Computed values

Crystal	Symmetry	System	Theory	Remark	Result	experiment
tetragonal O2PbZn	P4mm	-	rev-vdW-DF2	doubtful	mean electron effective mass 0.76 electron masses	-
cubic SrTiO3	Pm-3m	+2.4% uniaxial strain along [111]	DFT-PBEsol	-	energy relative to the unstrained cell 6.126 meV/atom; uniaxial stress, positive in tension 6.744 GPa	-
ZnTiBr6	R-3	-	hybrid DFT (HSE06)	-	theoretical smallest direct gap 2.207 eV	-
trigonal ordered Mg0.5Zn0.5O	P3m1	-	DFT-PBE	-	bulk modulus 122 GPa	-
hexagonal FNi2ScSe3	P-6m2	-	DFT-PBEsol	-	density of states within about 0.2 eV of the Fermi level 0.551 states/eV per atom	-
tetragonal ordered AlAs0.5Sb0.5	P-4m2	biaxially strained by +3% in the (001) plane, cell otherwise fixed	revPBE	-	hole mass (harmonic mean over directions) 0.128 m_e; energy relative to the unstrained cell 17.94 meV/atom; mean in-plane stress, positive in tension 3.291 GPa	-
cubic double perovskite MnO6Sr2W	-	-	DFT-PBEsol	doubtful	volume 12 Å³ per atom	MnO6Sr2W (P21/c): volume 12.92 Å³/atom (diffraction)
monoclinic AlGa2N4Y	Pm	-0.8% (001) biaxial strain	HSE06@PBE	-	theoretical band gap 3.0 eV	-
orthorhombic GeMoSi	Cmmm	+2.4% [001] uniaxial strain	DFT-PBE	doubtful	density of states within about 0.2 eV of the Fermi level 0.136 states/eV per atom	-
monoclinic ordered Ge0.25Si0.75O2	C2	+1.6% [010] uniaxial strain	DFT-PBE	-	theoretical smallest direct gap 4.888 eV	-
Cd2HfSnO6	R3	-	DFT-PBE	-	formation energy -1.9 eV per atom	-
W2MoReS8	P-6m2	at 1.5 GPa	r²SCAN+D3(BJ)	-	change in volume -2.931 %	-
In4Sb3I3	P2/m	-2.25% biaxial strain in the (001) plane, other dimensions held	WC	-	density of states at the Fermi level 0.335 states/eV per atom; energy relative to the unstrained cell 5.963 meV/atom; mean in-plane stress, positive in tension -1.446 GPa	-
cubic Se	Pm-3m	-	PBE+D3(BJ)	-	density 6.021 g/cm³; mean distance to the nearest neighbour 2.793 Å; lattice constant a 2.793 Å; shortest distance from Se to another atom 2.793 Å	Se (phase not stated): density 4.79 g/cm³ (one of several solid forms)
cubic InLi2Pb	Fm-3m	-	PBEsol+D3(BJ)	doubtful	density of states within about 0.2 eV of the Fermi level 0.308 states/eV per atom; mean Fermi velocity 11.53 10⁵ m/s	-
monoclinic CoIrO6Sc2	C2/m	-	SevenNet-l3i5 (machine-learned potential)	doubtful: it relaxed to a cell whose proportions differ from the given one's by over 8%	lowest optical phonon at the zone centre (negative if imaginary) 36.73 cm⁻¹	-
spinel CdIn2O4	Fd-3m	biaxially strained by +2.4% in the (001) plane, cell otherwise fixed	DFT-PBE	-	mean electron effective mass 0.13 electron masses	-
trigonal ordered In0.5Al0.5P	P3m1	17% unlike-species pairs, P3m1 ordering	DFT-PBEsol	-	volume 23 Å³ per atom	-
TiMo	R-3m	at 3 GPa	DFT (r2SCAN)	-	volume 16 Å³ per atom	-
monoclinic Se2Zr	P2_1/c	-	PBE+D3(BJ)	-	volume 22 Å³ per atom	-
orthorhombic CdO3Sn	Pnma	-	DFT-PBE	-	density 7.310 g/cm³; mean distance to the nearest neighbour 2.134 Å; lattice constant a 5.675 Å; lattice constant b 8.037 Å; lattice constant c 5.560 Å; shortest distance from Sn to another atom 2.086 Å	density 7.615 g/cm³ (perovskite type, X-ray cell volume), a = 7.8 Å (perovskite, monoclinic pseudocubic cell, 8 formula units, on the paper's own axes)
Hf2ZrO6	Immm	-	HSE06@PBE	-	theoretical band gap 5.5 eV	-
orthorhombic Nb2O5	Pbam	-0.5% [010] uniaxial strain	DFT-PBEsol	-	lowest optical phonon at the zone centre (negative if imaginary) 56.82 cm⁻¹; mean electronic relative permittivity 4.429; long-wavelength refractive index (mean over directions) 2.104	unstrained Nb2O5 (B, C2/c): refractive index 2.64 (at 632.8 nm)
orthorhombic Al2InP3	Imm2	-	DFT-PBE	doubtful: it includes the strain energy of another functional's geometry	formation energy -0.5 eV per atom	-
beta-BiI	C2/m	+3% (001) biaxial strain	PET-MAD-S 1.6+D3(BJ) (machine-learned potential)	-	volume 42 Å³ per atom	unstrained BiI (C2/m): volume 39.78 Å³/atom (diffraction)
tetragonal CuH2KS2	P-4m2	external pressure of 8 GPa	DFT-PBEsol	-	density of states within about 0.2 eV of the Fermi level 0.015 states/eV per atom	-
ferroelectric orthorhombic HfO2	-	-0.8% [010] uniaxial strain	PET-MAD-S 1.6+D3(BJ) (machine-learned potential)	-	energy relative to the unstrained cell 0.777 meV/atom; uniaxial stress, positive in tension -2.772 GPa	-
KNaH4N2	Pm	-	DFT (LDA)	-	volume 11 Å³ per atom	-
GeSb2Se4	-	two-dimensional (2D) nanosheet, isotropic in-plane strain of -1%	DFT (LDA)	-	energy relative to the unstrained cell 1.462 meV/atom; mean in-plane stress, positive in tension -1.311 N/m	-
hexagonal AlBP2	P-6m2	-	r²SCAN+D3(BJ)	-	theoretical smallest direct gap 0.300 eV	-
trigonal Hg4SSeTe2	P3m1	+2.4% [0001] uniaxial strain	DFT (r2SCAN)	-	volume 32 Å³ per atom	-
SrAu2O4	I41/a	-	PW91	doubtful	hole mass (harmonic mean over directions) 2.739 m_e	-